Computed values

crystal  symmetry  system  theory  remark  cell volume per atom [Å^3/atom]  measured
NbMoWTiO8  Pm  -  GGA-PBEsol  -  11.0  -
Li2CoNiO4  P-3m1, trigonal  -  GGA-PBE  -  8.6  -
InGaAlN3  P3m1, trigonal  under uniaxial strain of +1.2% in the [11-20] direction  SevenNet-l3i5 (machine-learned potential)  -  12.8  -
BaMgSTe  R3m, rhombohedral  -  SevenNet-l3i5+D3(BJ) (machine-learned potential)  -  28.1  -
silver iodate  P6_3, hexagonal  -  MACE-MPA-0 (machine-learned potential)  -  18.2  AgIO3 (Pca21): volume 15.94 Å³/atom (diffraction)
InGaZnO4  R3m  +1.6% biaxial strain in the (0001) plane  PET-OMat-S+D3(BJ) (machine-learned potential)  -  12.2  -
InGaS3  R3c, rhombohedral  -  GGA-PBE  -  20.8  -
SbSBr  Pnma  -2% biaxial strain in the (010) plane  PET-OMAD-S+D3(BJ) (machine-learned potential)  -  23.4  unstrained SbSBr (Pnma): volume 26.75 Å³/atom (diffraction)
Sn2CGe  P-4m2  -  PET-OMat-S (machine-learned potential)  -  22.7  -
wurtzite InN  P63mc  -  revPBE  -  16.8  volume 15.39 Å³/atom (diffraction)
ordered Ge0.125Si0.875  R3, rhombohedral  -  PET-OMAD-S (machine-learned potential)  -  18.3  -
Sr3HfRuO7  I4mm  -0.8% biaxial strain in the (001) plane  MACE-MPA-0 (machine-learned potential)  -  14.1  -
ordered Hf0.25Zr0.75Si  Pm, monoclinic  -  vdW-DF-cx  -  17.4  -
Ba2PTaS6  R-3, rhombohedral  -  GGA-PBE  -  23.1  -
ordered Sn0.5Ge0.5O2  Cmmm, orthorhombic  -  GGA-PBE  -  11.1  -
PbCaZr2O6  Cmmm, orthorhombic  -  GGA-PBEsol  -  13.5  -
Sc5BN6  R32  -  GGA-PBEsol  -  12.2  -
Na  Im-3m  -  r²SCAN  -  37.8  volume 37.71 Å³/atom (5 K, diffraction)
ordered Sn0.25Si0.75C  P-43m, cubic  under uniaxial strain of -1.2% in the [111] direction  LDA  -  11.2  -
ordered GeS0.5Se0.5  R-3m, rhombohedral  -  GGA-PBE  -  21.5  -
Au3Ag  Pmmn, orthorhombic  -  r²SCAN  -  17.5  -
chalcopyrite cadmium silicon arsenide  -  -  CHGNet 0.3.0 (machine-learned potential)  -  24.8  -
SnGe2Se3  P3m1, trigonal  -  PET-MAD-S 1.6 (machine-learned potential)  doubtful: it relaxed to a cell whose proportions differ from the given one's by over 8%  25.3  -
CuPt-ordered GaAs0.5Sb0.5  -  -  LDA  -  25.0  -